Ta7Ni6 (space group R-3m), (10-11) surface, 12.5 Å film by HISS -> density of states within about 0.2 eV of the Fermi level 0.644 states/eV per atom
silver bismuth fluoride (AgBi2F8) (space group C2/m), (110) face, 3.5 Å film by SevenNet-0 (machine-learned potential) -> surface energy 0.1 J/m²
intermetallic Rh2In5 (space group C2/m) by DFT-PBEsol -> volume 20 Å³ per atom
Pt3Al (space group P4/mbm), Au substituting for Al, 1 in 8 by DFT-r2SCAN -> lattice constant a 5.519 Å, lattice constant c 7.808 Å, mean distance from the doped site to its 10 nearest neighbours 2.817 Å, change in volume per atom 0.785 %
copper aluminum selenide (CuAl2Se4) (space group P-42m), neutral Al-site vacancy (VAl), 28-atom cell by DFT-HSE06 (remark: doubtful: the average over energy may be far from the value at the Fermi level itself, and can even change the other way) -> density of states within about 0.4 eV of the Fermi level 0.371 states/eV per atom
intermetallic HfZr2Au (space group P4/mmm) by DFT-PBEsol -> volume 21 Å³ per atom
epsilon-InSe by r2SCAN+rVV10 -> lattice constant a 4.019 Å, lattice constant c 16.84 Å [experimental value: a = 4.005, c = 16.64 Å (X-ray diffraction)]
BeCN2, slab cut parallel to the (100) plane, about 9 Å thick (on the ordered crystal's own axes) by DFT-HSE06 -> ionization potential 6.8 eV